DFT results

## ilmenite-type MnGeO3 [R-3]
PBEsol+SOC results
maximum site-projected spin moment: 4.388 μ_B
maximum absolute site-resolved orbital moment m_orb: 0.001 μ_B
lab value: ordered moment 4.6 μB (for Mn, at 4.2 K, by neutron diffraction, on a powder)

## trigonal Hg3Mg3S4Se2 [P3m1], lattice parameters set to Cd3Hg3S4Se2 values
HSE06 results
calculated energy gap: 0.80 eV

## cubic intermetallic Pt7Mg [Fm-3m]
r2SCAN results
remark: without LO-TO splitting
top zone-centre optical mode: 270 cm⁻¹

## hexagonal intermetallic Ag2LaZn3 [P6/mmm]
HSE06 results
remark: doubtful: it includes the strain energy of another functional's geometry
heat of formation: -0.30 eV/atom

## rhombohedral indium gold antimonide (InAu2Sb) [R-3m], uniaxially strained by +0.8% along [1-100]
LDA results
remark: doubtful: it relaxed to a cell whose proportions differ from the given one's by over 8%
atomic volume: 21.5 Å3/atom

## rhombohedral intermetallic Nb2Ni3Co [R-3m]
r2SCAN results
atomic volume: 12.6 Å3/atom

## orthorhombic ordered Ta1.5Nb0.5WCu [Pmm2]
r2SCAN results
electron-phonon mass enhancement parameter λ: 0.772
average distance an electron travels between collisions at 300 K: 3.459 nm

## PtPd [P63/mmc]
HISS results
calculated energy gap: 0.00 eV

## tetragonal Ru2LaSi2N [I4/mmm], uniaxially strained by +1.5% along [110]
HSE06 results
N(E) within ~0.2 eV of E_F: 0.122 states/eV per atom
strain energy E_s: 2.326 meV atom⁻¹
tension-positive uniaxial stress: 3.082 GPa

## Ti2VCN2 [I4/mmm]
PET-OMAD-S (machine-learned potential) results
atomic volume: 9.2 Å3/atom

## orthorhombic strontium zinc oxide (SrZn2O3) [Immm]
r²SCAN+D4 results
lowest zone-centre optic mode frequency (negative when imaginary): 95.90 cm⁻¹
mean electronic dielectric constant ε_∞: 4.139
long-wavelength index of refraction (isotropic average): 2.034

## alpha-tin [Fd-3m], uniaxially strained by -3% along [110]
r2SCAN results
N(E) within ~0.2 eV of E_F: 0.038 states/eV per atom
strain energy E_s: 6.730 meV atom⁻¹
tension-positive uniaxial stress: -1.963 GPa

## rhombohedral intermetallic BaCu [R-3m]
HSE06 results
calculated energy gap: 0.00 eV

## YLu3Zn2In2 [I4mm]
PBEsol results
longitudinal wave velocity of the polycrystalline aggregate: 3.656 km/s
polycrystalline transverse sound velocity: 2.037 km/s
elastic-constant Debye temperature T_D: 239.7 K

## monoclinic arsenic telluride [C2/m]
PBEsol+D3 results
atomic volume: 27.2 Å3/atom

## trigonal ordered Ti1.5Hf0.5AlC [P3m1]
PBEsol results
lowest zone-centre optic mode frequency (negative when imaginary): 80.52 cm⁻¹

## hexagonal rubidium dichloroiodide [P6_3/mmc]
PET-OMat-S (machine-learned potential) results
atomic volume: 48.9 Å3/atom

## tetragonal ordered Cs0.5K1.5Se [P-4m2]
PBEsol results
remark: without LO-TO splitting
top zone-centre optical mode: 134 cm⁻¹

## rhombohedral Al5P2As2Bi [R3m]
HSE06 results
heat of formation: -0.48 eV/atom

## triclinic RbSeO4 [P-1]
HISS results
lowest zone-centre optic mode frequency (negative when imaginary): 48.23 cm⁻¹

## tetragonal intermetallic SrMgAgSn2 [I-4m2], uniaxially strained by -3% along [001]
AM05 results
N(E) within ~0.2 eV of E_F: 0.219 states/eV per atom
tension-positive uniaxial stress: -2.392 GPa

## half-Heusler IrTiSb [F-43m], +2.4% strain along [110], no Poisson relaxation
PBEsol results
strain energy E_s: 8.232 meV atom⁻¹
tension-positive uniaxial stress: 6.013 GPa

## Rb3KCu4O4 [Imm2]
HSE12s results
calculated energy gap: 2.63 eV

## rhombohedral Ga7P4As3 [R3m]
N12-SX results
calculated minimum direct energy gap: 2.146 eV

## tetragonal silver mercury tin sulfide (Ag2HgSnS4) [I-42m], uniaxially strained by +0.5% along [001]
HSE06 results
calculated energy gap: 1.02 eV
lab value: unstrained Ag2HgSnS4 (orthorhombic): band gap 1.45 eV (77 K)

## TiPt2Se6 [P-3m1]
r²SCAN+D3(BJ) results
cell parameter a: 3.672 Å
c: 16.65 Å
crystal density: 7.789 g/cm3
nearest-neighbor distance averaged over all atoms: 2.526 Å
distance from selenium to the closest atom in its first coordination shell: 2.498 Å
maximum first-shell bond length around selenium: 2.578 Å

## orthorhombic hafnium germanide (HfGe) [Cmcm]
r²SCAN+SOC results
remark: doubtful
Fermi-surface average of v_F: 3.991 10⁵ m/s

## orthorhombic intermetallic TaNb5Cd3Ag [Amm2]
LDA results
remark: doubtful: it includes the strain energy of another functional's geometry
Ta6Cd3Ag–Nb6Cd3Ag mixing energy (Amm2 endmembers as reference): -4.375 meV atom⁻¹

## hexagonal intermetallic YPdIn [P-62m]
OFR2 results
N(E) within ~0.2 eV of E_F: 0.672 states/eV per atom

## trigonal PbSnGe2Te6 [P312]
PET-MAD-S 1.6 (machine-learned potential) results
remark: doubtful: it includes the strain energy of another functional's geometry
heat of formation: -0.21 eV/atom

## tetragonal intermetallic HfIrCuSn [I-4m2]
HSEsol+SOC results
calculated energy gap: 0.66 eV

## rhombohedral ordered ZnS0.5Te0.5 [R3m]
DSH results
calculated energy gap: 1.70 eV
lab value: ZnS0.5Te0.5 (alloy): band gap 2.36 eV